Calculated properties

Li3SbO4 in I4/mmm, +1.6% biaxial strain in the (001) plane by PET-OMAD-S (machine-learned potential) → V/N 9.4 Å^3/atom; vs measured: unstrained Li3SbO4 (P2/c): volume 9.49 Å³/atom (293 K, diffraction)
Sc2InGaO6 in R3 by MACE-MPA-0 (machine-learned potential) → modulus of rigidity (Hill average) 70.91 GPa, E_VRH 185.6 GPa, C11 281.4 GPa, C12 132.0 GPa, C13 101.1 GPa, C33 237.8 GPa
Hf5SiN8 in R-3m, at 10 GPa by DFT (PBEsol) → V/N 11.7 Å^3/atom
cubic SrF2 in Fm-3m, -2.25% biaxial strain in the (001) plane, other dimensions held by PET-OMat-S+D3(BJ) (machine-learned potential) → elastic strain energy 8.815 meV/atom, avg. in-plane stress (+ = tension) -4.052 GPa